Simulation summary

Ni substituting for Mn (NiMn) in orthorhombic Mg3MnO4 (#65) (1 in every 8 substituted) was studied in DD-RSH-CAM, where its theoretical largest Eg near the Fermi energy equals 5.962 eV, its theoretical HOMO-LUMO energy gap ΔEHL equals 5.962 eV, its total spin magnetic moment of the cell equals 3 μ_B and its largest local spin magnetic moment μ_spin equals 4.512 μ_B.
Within PBEsol+D3(BJ), P substituting for S (PS) (next to 1 Ag, 3 Ba and 2 Bi) in monoclinic Ba2Ag5BiS6 (#12) (1 in every 18 substituted) is found to have a theoretical largest Eg near the Fermi energy of 1.415 eV and a theoretical HOMO-LUMO energy gap ΔEHL of 0.000 eV.
In experiments on undoped MgTiO3 (geikielite, R-3), the band gap is 3.7 eV. Within HSE06, Cr substituting for Ti in LiNbO3-type MgTiO3 (R3c) (1 in 8) (remark: doubtful) is found to have a theoretical largest Eg near the Fermi energy of 2.539 eV.
Cl substituting for Br in Cs2LiIrBr6 (P-3m1) (1 in 18) was studied in HSE06, where its theoretical largest Eg near the Fermi energy equals 3.215 eV and its theoretical HOMO-LUMO energy gap ΔEHL equals 3.215 eV.
Within TASK, Au substituting for Mg (AuMg) (site 2 of 2) in orthorhombic Mg3Zn5O8 (#42) (1 in every 6 substituted) (remark: doubtful) is found to have a theoretical largest Eg near the Fermi energy of 0.699 eV.
SrHN (Cmcm) was studied in PBEsol, where its theoretical largest Eg near the Fermi energy equals 1.181 eV and its theoretical HOMO-LUMO energy gap ΔEHL equals 1.181 eV.
A neutral S-on-Te antisite (site 3 of 5) in MgCd5STe5 (P3m1) (36-atom cell) was studied in r2SCAN+D3(BJ)-ATM, where its theoretical largest Eg near the Fermi energy equals 1.104 eV and its theoretical HOMO-LUMO energy gap ΔEHL equals 1.104 eV.
A neutral Na vacancy defect (VNa) in orthorhombic NaGaBr4 (#62) (24-atom supercell) was studied in HSE06 (remark: doubtful: the run may have ended in a false, metastable or unconverged electronic or spin state), where its theoretical largest Eg near the Fermi energy equals 4.561 eV, its theoretical HOMO-LUMO energy gap ΔEHL equals 0.000 eV and its largest local spin magnetic moment μ_spin equals 0.168 μ_B.
Within HSE06, Cu substituting for Be in BeAg2SnSe4 (I-42m) (1 in 4) is found to have a theoretical largest Eg near the Fermi energy of 0.516 eV and a theoretical HOMO-LUMO energy gap ΔEHL of 0.000 eV.
A neutral Se vacancy defect (VSe) (next to 4 Pb and 2 Sn) in orthorhombic PbSnSeTe (#25) (32-atom supercell) was studied in LC-ωPBE+SOC, where its theoretical largest Eg near the Fermi energy equals 2.785 eV and its theoretical HOMO-LUMO energy gap ΔEHL equals 2.785 eV.
Within HSE06, Ge substituting for Ga (GeGa) (site 1 of 2) in orthorhombic BaGa4O7 (#31) (x_Ge = 6.25%) is found to have a theoretical largest Eg near the Fermi energy of 4.181 eV and a theoretical HOMO-LUMO energy gap ΔEHL of 0.000 eV.
Experimentally, MgO2 (Pa-3) has an optical gap of 4.41 eV (nanostructure, UV-Vis absorption). Within HSE06, Se substituting for O (SeO) in cubic MgO2 (1 in every 32 substituted) is found to have a theoretical largest Eg near the Fermi energy of 4.746 eV and a theoretical HOMO-LUMO energy gap ΔEHL of 4.746 eV.
Measurements on undoped Ca2SnO4 (Pbam) find a band gap of 5.05 eV. Within PBEsol, Pt substituting for Sn (PtSn) in orthorhombic Ca2SnO4 (#55) (1 in every 4 substituted) is found to have a theoretical largest Eg near the Fermi energy of 1.875 eV and a theoretical HOMO-LUMO energy gap ΔEHL of 1.875 eV.
Within GW (G0W0@r2SCAN), 6H-Ba4Ta2O9 (#176) is found to have a theoretical largest Eg near the Fermi energy of 5.601 eV and a theoretical HOMO-LUMO energy gap ΔEHL of 5.601 eV.
Neutral Te on the Cd site (TeCd) (site 2 of 4) in rhombohedral Cd4Zn3S5Te2 (#160) (42-atom supercell) was studied in HSE06, where its theoretical largest Eg near the Fermi energy equals 0.646 eV and its theoretical HOMO-LUMO energy gap ΔEHL equals 0.646 eV.
A neutral Yb vacancy in YbBO3 (R-3c) (40-atom cell) was studied in DD-PBE0 (remark: 4f levels left out; 4f moments left out), where its theoretical largest Eg near the Fermi energy equals 5.962 eV, its theoretical HOMO-LUMO energy gap ΔEHL equals 0.000 eV, its total spin magnetic moment of the cell equals 3 μ_B and its largest local spin magnetic moment μ_spin equals 0.363 μ_B.
Bi substituting for Se in Hf2N2Se (Immm) (1 in 5) was studied in r2SCAN (remark: doubtful), where its theoretical largest Eg near the Fermi energy equals 0.891 eV.
Within r2SCAN, Ge substituting for Al (GeAl) (site 2 of 2) in monoclinic ScAl2B3N6 (#8) (1 in every 6 substituted) is found to have a theoretical largest Eg near the Fermi energy of 2.457 eV and a theoretical HOMO-LUMO energy gap ΔEHL of 0.612 eV.
Within DD-RSH-CAM, neutral P on the As site (PAs) (site 1 of 3) in orthorhombic Al7P2As5 (#44) (28-atom supercell) is found to have a theoretical largest Eg near the Fermi energy of 2.164 eV and a theoretical HOMO-LUMO energy gap ΔEHL of 2.164 eV.
Within HSE06, neutral P on the S site (PS) in orthorhombic NaPdPS4 (#69) (28-atom supercell) is found to have a theoretical largest Eg near the Fermi energy of 1.384 eV, a theoretical HOMO-LUMO energy gap ΔEHL of 1.384 eV, a total spin magnetic moment of the cell of 1 μ_B and a largest local spin magnetic moment μ_spin of 0.274 μ_B.
A neutral Li interstitial (Li_i) in triclinic Pb7Se2Te5 (#2) (28-atom supercell) was studied in mBEEF, where its theoretical largest Eg near the Fermi energy equals 0.734 eV and its theoretical HOMO-LUMO energy gap ΔEHL equals 0.000 eV.
Within HSE12, Zr3GeO8 (I-42m) is found to have a theoretical largest Eg near the Fermi energy of 6.299 eV and a theoretical HOMO-LUMO energy gap ΔEHL of 6.299 eV.
Within HSE06, Al substituting for Ge (AlGe) in monoclinic SnGeO3 (#14) (1 in every 8 substituted) is found to have a theoretical largest Eg near the Fermi energy of 2.246 eV, a theoretical HOMO-LUMO energy gap ΔEHL of 0.270 eV and a largest local spin magnetic moment μ_spin of 0.127 μ_B.
In experiments on undoped ZnGeP2 (I-42d), the band gap is 2.0 eV (single crystal, absorption edge and electroreflectance). Se substituting for Ge (SeGe) in chalcopyrite-type ZnGeP2 (x_Se = 10%) was studied in PBEsol, where its theoretical largest Eg near the Fermi energy equals 0.653 eV and its theoretical HOMO-LUMO energy gap ΔEHL equals 0.653 eV.
Measurements on undoped Ba5Nb4O15 (P-3m1) find a band gap of 3.91 eV (powder, diffuse reflectance onset). Se substituting for O (site 3 of 3) in Ba5Nb4O15 (P-3m1) (1 in 15) was studied in HSE06, where its theoretical largest Eg near the Fermi energy equals 2.416 eV and its theoretical HOMO-LUMO energy gap ΔEHL equals 2.416 eV.
Within HSE06, a neutral Sr vacancy defect (VSr) in trigonal BaSr2S3 (#164) (24-atom supercell) is found to have a theoretical largest Eg near the Fermi energy of 3.015 eV, a theoretical HOMO-LUMO energy gap ΔEHL of 0.000 eV, a total spin magnetic moment of the cell of 2 μ_B and a largest local spin magnetic moment μ_spin of 0.311 μ_B.
rhombohedral AuCoO2 (#166) was studied in B3LYP, where its theoretical largest Eg near the Fermi energy equals 1.733 eV and its theoretical HOMO-LUMO energy gap ΔEHL equals 1.733 eV.
Experimentally, undoped YCuO2 (phase not stated) has an optical gap of 3.5 eV. Zn substituting for Cu (ZnCu) in 2H delafossite YCuO2 (1 in every 8 substituted) was studied in HSE06, where its theoretical largest Eg near the Fermi energy equals 2.259 eV, its theoretical HOMO-LUMO energy gap ΔEHL equals 0.667 eV, its total spin magnetic moment of the cell equals 1 μ_B and its largest local spin magnetic moment μ_spin equals 0.179 μ_B.
monoclinic In4Al3P5Sb2 (#8) was studied in M06-SX, where its theoretical largest Eg near the Fermi energy equals 1.388 eV and its theoretical HOMO-LUMO energy gap ΔEHL equals 1.388 eV.
Within HSE06+D3(BJ), trigonal Zr3SSe5 (#156) is found to have a theoretical largest Eg near the Fermi energy of 1.026 eV and a theoretical HOMO-LUMO energy gap ΔEHL of 1.026 eV.
Within r2SCANh, Er substituting for Bi (ErBi) in rhombohedral BiAlO3 (#161) (1 in every 8 substituted) (remark: doubtful) is found to have a theoretical largest Eg near the Fermi energy of 4.185 eV.
Within HSE06, rhombohedral ScAl2GaO6 (#146) is found to have a theoretical largest Eg near the Fermi energy of 6.576 eV and a theoretical HOMO-LUMO energy gap ΔEHL of 6.576 eV.